DFT results

When hexagonal Na2LiSbO4 in P-6m2, No. 187 (ε_biax = -1% in the (0001) plane) is calculated with GGA-PBEsol, the calculated VBM–CBM gap is 0.00 eV.
When cubic Ba2TiRuO6 in Fm-3m, No. 225 is calculated with GGA-PBEsol (remark: doubtful: it includes the strain energy of another functional's geometry), the formation energy is -2.53 eV per atom.
We ran GGA-PBEsol on W2MoO9 in Cmmm (+0.8% biaxial strain in the (001) plane) and found that its cell length a is 7.466 Å, its b is 12.90 Å, its unit cell dimension c is 3.799 Å, its theoretical density is 5.515 g/cm³, its average distance from each atom to its closest neighbor is 1.906 Å and its minimum first-shell distance around Mo is 1.900 Å.
When monoclinic Zn2Te3O8 in C2/c, No. 15 (ε_biax = +1% in the (001) plane) is calculated with GGA-PBEsol, the calculated E_g^dir is 3.301 eV.
We ran GGA-PBEsol on BaPbO3 in Imma (remark: without LO-TO splitting) and found that its maximum zone-center phonon frequency (no LO-TO splitting) is 592 cm-1.
We ran r²SCAN on CuCoAl2 in Fm-3m and found that its DOS within ~0.2 eV of E_F is 0.520 states/eV per atom and its mean carrier speed at the Fermi energy is 5.442 10⁵ m/s.
We ran GGA-PBEsol on orthorhombic FeGe2 (iron digermanide) in Fmmm, No. 69 (ε_biax = -1% in the (110) plane) and found that its E_strained − E_unstrained is 3.043 meV atom⁻¹ and its mean biaxial stress (tension positive) is -3.519 GPa.
We ran Stillinger-Weber (force field) on a sheet of WTeSe and found that its lowest zone-center optical phonon frequency (negative if imaginary) is 96.34 cm-1.
When rhombohedral Sn3Ge3N8 in R-3m, No. 166 is calculated with HSE06+D3(BJ), the calculated VBM–CBM gap is 1.76 eV.
When YMg (Pm-3m) is measured, the volume is 27.37 Å³/atom (diffraction). When B2 YMg in Pm-3m is calculated with optB86b-vdW, the cell volume per atom is 26.8 Å³ per atom.
We ran PET-OMat-S (machine-learned potential) on tetragonal TiNbRu2 in P4/mmm, No. 123 and found that its shear modulus (VRH average) is 80.81 GPa, its VRH-averaged elastic modulus E is 215.7 GPa, its C11 is 341.2 GPa, its C12 is 136.1 GPa, its C13 is 174.0 GPa and its C33 is 302.1 GPa.
As measured, Ce2O2Te (I4/mmm) has a volume of 21.38 Å³/atom (diffraction). When tetragonal Ce2O2Te (cerium oxytelluride) in I4/mmm, No. 139 is calculated with MACE-MPA-0 (machine-learned potential), the cell volume per atom is 21.0 Å³ per atom.
When CoCu in P-6m2 is calculated with GGA-PBEsol, the cell volume per atom is 10.9 Å³ per atom.
Measurements on NbAs (I41md) find a Debye temperature of 450 K (Weyl semimetal phase, single crystal, calorimetric, thermal relaxation calorimetry). When tetragonal NbAs (niobium arsenide) in I41md, No. 109 is calculated with GGA-PBE, the C44 is 72.71 GPa, the polycrystalline Poisson's ratio ν (Hill average) is 0.283, the v_L (polycrystal) is 5.879 km s⁻¹, the aggregate shear-wave velocity V_S is 3.235 km s⁻¹ and the elastic-constant Debye temperature T_D is 411.8 K.
When orthorhombic Mn2BO3F in Pnma, No. 62 is calculated with PBE+U, the largest local magnetic moment (spin contribution) is 4.650 μ_B.
When tetragonal Ti2Ta2Ir5Ni in P4mm, No. 99 is calculated with r²SCAN, the DOS within ~0.2 eV of E_F is 0.843 states/eV per atom.